- FeLa2TiO6 [P21/c]: DFT-HSE06 magnetic moment 0.40 μB/atom
- LaCoNiAs2 [I-4m2]: DFT-PBEsol magnetic moment 0.13 μB/atom
- PbVO2H [P4/mmm], on the lattice of BaVO2H: AM05 magnetic moment 0.33 μB/atom
- VSi2C3 [P3m1]: rev-vdW-DF2+SOC magnetic moment 0.09 μB/atom
- Fe5NiGa2 [I4/mmm]: DFT-PBEsol magnetic moment 1.46 μB/atom
- CoAs2O6 [P-31m]: DFT (LDA) (remark: not the ground state) magnetic moment 0.33 μB/atom
- tetrataenite (NiFe), -1.5% uniaxial strain along [100]: DFT (LDA) magnetic moment 1.42 μB/atom [lab value: unstrained Fe0.5Ni0.5 (alloy, Fm-3m): saturation moment per atom 1.69 μB (experimental value quoted from Swartzendruber et al.)]
- CrFePt2Pd2Cu2 [C222]: DFT (LDA) (remark: not the ground state) magnetic moment 0.80 μB/atom
- AgNi2AlO4 [I-42m], +1.2% biaxial strain in the (110) plane: r²SCAN+rVV10 magnetic moment 0.50 μB/atom
- CrMn2Pd [Fm-3m]: DFT-r2SCAN magnetic moment 3.10 μB/atom
- Eu2Ag6AlGa3 [P-6m2]: DFT-r2SCAN magnetic moment 1.23 μB/atom
- FePt2Ni [P4/mmm]: WC magnetic moment 1.16 μB/atom
- L12 Ni3Co [Pm-3m]: WC magnetic moment 0.93 μB/atom [lab value: Co0.25Ni0.75 (alloy, fcc, Fm-3m): saturation moment per atom 0.876 μB (298 K)]
- Fe2C [I4/mcm]: WC magnetic moment 1.15 μB/atom [lab value: Fe2C (χ, C2/c): saturation moment per atom 1.17 μB]
- Ru2NiPtO8 [Immm]: DFT-HSE06 magnetic moment 0.17 μB/atom
- Fe2AlGa3O8 [R-3m]: DFT-PBEsol (remark: not the ground state) magnetic moment 0.57 μB/atom
- Co3Ni [Pm-3m], at 1.5 GPa: HISS magnetic moment 1.62 μB/atom
- CoAg5 [P4/mmm]: r²SCAN+rVV10 magnetic moment 0.33 μB/atom
- Ba2VO4 [I4/mmm], +3% biaxial strain in the (100) plane: PBEsol+SOC magnetic moment 0.11 μB/atom
- cobalt hexafluorozirconate [R-3], at 3 GPa: PBEsol+SOC magnetic moment 0.37 μB/atom
- VSnS2Se2 [P-3m1], +2% biaxial strain in the (0001) plane, other dimensions held: HSE06+D3(BJ) magnetic moment 0.17 μB/atom
- Li2CrO2 [P-3m1]: r²SCAN+rVV10 (remark: not the ground state) magnetic moment 0.59 μB/atom
- L12 Fe3Pt [Pm-3m], +2.4% biaxial strain in the (110) plane: r²SCAN+rVV10 magnetic moment 2.33 μB/atom [lab value: unstrained Fe3Pt (Cu3Au (L1_2) type, ordered, Pm-3m): saturation moment per atom 2.2 μB (extrapolated to 0 K, magnetization)]
- ReAg8 [I4/mmm]: DFT (LDA) magnetic moment 0.17 μB/atom